Simulation summary

According to DFT (r2SCAN), tantalum tetratelluride [P4/mcc, #124] has a V/N of 30.2 Å³ per atom. When TaTe4 (P4cc) is measured, the volume is 28.89 Å³/atom (diffraction).

According to PET-MAD-S 1.6+D3(BJ) (machine-learned potential), RbCs4F3Br2 [P4/mmm, #123] has a V/N of 28.6 Å³ per atom.

According to DFT-PBEsol, HfTaTi2O8 [Pmmm, #47] (under biaxial strain of -0.5% in the (001) plane) has a V/N of 11.2 Å³ per atom.

At the LAK level, hexagonal palladium silicide shows a V/N of 14.8 Å³ per atom. In experiments on Pd2Si (P-62m), the volume is 13.94 Å³/atom (diffraction).

At the GFN1-xTB (tight binding) level, ordered PbSe0.75Te0.25 [C2/m, #12] shows a V/N of 26.9 Å³ per atom.

At the DFT-PBEsol level, MgCdW2O6 [Pmn21] (-2.4% biaxial strain in the (010) plane) shows a V/N of 10.6 Å³ per atom.

At the DFT-PBEsol level, BaCuSnO4 [I4mm] (at 8 GPa) shows a V/N of 12.8 Å³ per atom.

At the DFT-PBEsol level, rutile-type ruthenium(IV) oxide (under biaxial strain of -2.4% in the (001) plane) shows a V/N of 10.0 Å³ per atom. Experiment gives unstrained RuO2 (P42/mnm) a volume of 10.45 Å³/atom (diffraction).

According to DFT-PBE, ordered W0.5Mo0.5Si2 [C2/m, #12] (under biaxial strain of +2.25% in the (001) plane) has a V/N of 14.1 Å³ per atom.

At the rev-vdW-DF2 level, Ru3HgC [Pm-3m, #221] (uniaxially strained by -3% along [110]) (remark: doubtful) shows a V/N of 13.5 Å³ per atom.

At the DFT-PBE level, La5YO9 [P3m1] (+1.2% biaxial strain in the (0001) plane) shows a V/N of 16.3 Å³ per atom.

According to DFT (r2SCAN), MgSnGe2Sb4 [Cm, #8] (uniaxially strained by +3% along [010]) has a V/N of 27.0 Å³ per atom.

According to r²SCAN+D4, trigonal tellurium [P3121, #152] has a V/N of 34.9 Å³ per atom. Measurements on it find a volume of 33.94 Å³/atom (diffraction).

According to DFT-PBEsol, BaZrPI [R3m] (-0.8% biaxial strain in the (10-10) plane) has a V/N of 28.0 Å³ per atom.

According to DFT-PBEsol, ordered In0.5GaAl0.5O3 [R3, #146] has a V/N of 10.1 Å³ per atom.

At the DFT-PBEsol level, wurtzite aluminum antimonide (under biaxial strain of -1.2% in the (11-20) plane) shows a V/N of 28.7 Å³ per atom. Measurements on unstrained AlSb (F-43m) find a volume of 28.86 Å³/atom (diffraction).

According to DFT-PBE, ordered Zr0.75Ti0.25O2 [I-42m, #121] has a V/N of 11.2 Å³ per atom.

According to PET-OMAD-S (machine-learned potential), ordered BaZr0.5Ti0.5O3 [P4/mmm, #123] (12 GPa) has a V/N of 12.7 Å³ per atom.

According to EAM (force field), Ti3Cu2Al2 [I4mm, #107] (under biaxial strain of -1.5% in the (001) plane) has a V/N of 15.8 Å³ per atom.

At the DFT-PBE level, ZrMoN2 [P-6m2] shows a V/N of 12.9 Å³ per atom.

According to CHGNet 0.3.0 (machine-learned potential), BaMnO2S [P4/mmm, #123] has a V/N of 16.2 Å³ per atom.

At the rigid-ion Morse (force field) level, Fe3AlO6 [R3, #146] (uniaxially strained by -1.6% along [0001]) shows a V/N of 9.1 Å³ per atom.

According to MACE-MPA-0+D3(BJ) (machine-learned potential), SrTi2SnO6 [P4/mmm, #123] has a V/N of 12.1 Å³ per atom.

According to rigid-ion Morse (force field), ordered Ge0.75Si0.25O2 [R-3, #148] (under biaxial strain of -1.2% in the (0001) plane) has a V/N of 8.6 Å³ per atom.

At the DFT-PBE level, Zr4ZnGeC2 [P-6m2, #187] (uniaxially strained by +1.2% along [11-20]) shows a V/N of 17.0 Å³ per atom.

At the rev-vdW-DF2 level, CoAuAs4 [C2/m, #12] shows a V/N of 18.2 Å³ per atom.

At the PET-MAD-S 1.6+D3(BJ) (machine-learned potential) level, ordered Ga0.5Al0.5N [P3m1, #156] (under biaxial strain of +2.4% in the (0001) plane) shows a V/N of 11.2 Å³ per atom.

According to DFT-PBEsol, CaZrO2Se [P4/mmm, #123] has a V/N of 18.1 Å³ per atom.

According to SevenNet-0 (machine-learned potential), K2AuCuO4 [Amm2] has a V/N of 19.4 Å³ per atom.

According to DFT (r2SCAN), Ti5C2N3 [R-3m, #166] has a V/N of 9.8 Å³ per atom.

At the vdW-DF-cx level, Zr2Ti2NbN5 [Immm, #71] (under biaxial strain of -1.5% in the (100) plane) shows a V/N of 10.6 Å³ per atom.

According to MACE-MPA-0 (machine-learned potential), PdCo3 [Pm-3m, #221] has a V/N of 12.2 Å³ per atom.